{"compound": "Ca4SeTe3", "space_group": "Cmmm", "system": "I substituting for Se, 1 in 4", "method": "hybrid DFT (HSE06)", "substitution energy [eV]": 1.81}
{"compound": "tetragonal Ta₃VW₄", "space_group": "P4/mmm, no. 123", "method": "hybrid DFT (HSE06)", "density of electronic states g(E) within roughly 0.2 eV on either side of the Fermi level [states/eV per atom]": 0.663}
{"compound": "W2B3", "space_group": "Imm2", "system": "(100) surface, 9.1 Å film", "method": "r2SCAN+SOC", "remark": "doubtful: it includes the strain energy of another functional's geometry", "γ_surf [J m⁻²]": 3.43}
{"compound": "hexagonal Sc₃ZnAl₃Ge₂(101̄0) surface", "space_group": "P6̄2m, no. 189", "system": "11.7 Å film", "method": "DFT (LDA)", "vacuum work function [eV]": 3.52}
{"compound": "orthorhombic BaCa₂Sn(001) surface", "space_group": "Cmcm, no. 63", "system": "13.5 Å film", "method": "HSE03+SOC", "density of electronic states g(E) within roughly 0.2 eV on either side of the Fermi level [states/eV per atom]": 0.846}
{"compound": "KClF6", "space_group": "R-3", "system": "(11-20) surface, 7.5 Å film", "method": "DFT-PBEsol", "electron affinity (EA) [eV]": 5.13}
{"compound": "YMn2B2", "space_group": "I4/mmm", "system": "(100) surface, 5.1 Å film", "method": "DFT-PBEsol", "density of electronic states g(E) within roughly 0.2 eV on either side of the Fermi level [states/eV per atom]": 0.873, "spin polarization P close to the Fermi level [%]": -17.72, "largest atomic spin magnetic moment [μB]": 2.580}
{"compound": "monoclinic SnO₂", "space_group": "C2/m, no. 12", "method": "DFT (r2SCAN)", "shear modulus (VRH average) [GPa]": 56.79, "Young's modulus E in the Hill approximation [GPa]": 150.5, "Voigt-Reuss-Hill Poisson ratio ν_VRH": 0.325, "aggregate compressional wave velocity VP [km s⁻¹]": 5.796, "transverse sound velocity vt of the polycrystalline aggregate [km s⁻¹]": 2.949, "θD from elastic constants [K]": 420.9, "experiment": "SnO2 (P42/mnm): shear modulus 98 GPa (polycrystal, 293 K), Young's modulus 236 GPa (298 K), Poisson's ratio 0.29 (single crystal, Voigt-Reuss-Hill average of ultrasonic elastic constants); SnO2 (rutile, P42/mnm): longitudinal speed of sound 6.91 km/s (polycrystal), transverse speed of sound 3.84 km/s, Debye temperature 563 K"}
{"compound": "tetragonal Ti₃Ag(100) surface", "space_group": "P4/nmm, no. 129", "system": "8.6 Å film", "method": "DFT (r2SCAN)", "average nearest-neighbour interatomic distance [Å]": 2.780, "vertical distance between the film's topmost and bottommost nuclei [Å]": 7.165, "shortest interatomic distance d_min [Å]": 2.654}
{"compound": "cubic Cr₆AlP", "space_group": "Pm3̄, no. 200", "system": "point defect Cu_Cr, 1 in 24", "method": "hybrid DFT (HSE06)", "density of electronic states g(E) within roughly 0.4 eV on either side of the Fermi level [states/eV per atom]": 0.500}
{"compound": "monoclinic Nb₂Mo₂S₃Se₅", "space_group": "Cm, no. 8", "method": "GFN1-xTB (tight binding)", "density of electronic states g(E) within roughly 0.4 eV on either side of the Fermi level [states/eV per atom]": 0.686}
{"compound": "Sc5RhIn4", "space_group": "P4/mmm", "method": "DFT (r2SCAN)", "remark": "doubtful", "magnetization M [μB/atom]": 0.14}
{"compound": "tetragonal IrNi₆Cu", "space_group": "P4/mmm, no. 123", "system": "point defect Fe_Ni (next to 4 Ir and 8 Ni), 1 in 24", "method": "DFT (r2SCAN)", "remark": "doubtful", "net spin magnetisation per cell [μB]": 21.8}
{"compound": "monoclinic NiCu₂Sn₄(010) surface", "space_group": "C2/m, no. 12", "system": "4.1 Å film", "method": "r2SCAN+rVV10", "vacuum work function [eV]": 4.64}
{"compound": "Nb2PdSi2", "space_group": "P4/mbm", "system": "(100) surface, 15.9 Å film", "method": "DFT-PBEsol", "density of electronic states g(E) within roughly 0.2 eV on either side of the Fermi level [states/eV per atom]": 0.727}
{"compound": "hexagonal Mo₃Cr₂N₅", "space_group": "P6̄m2, no. 187", "system": "point defect Cᵢ (q = 0), 40-atom cell, from the pure elements", "method": "MS-PBEl", "remark": "doubtful: it includes the strain energy of another functional's geometry", "formation enthalpy [eV]": 4.16}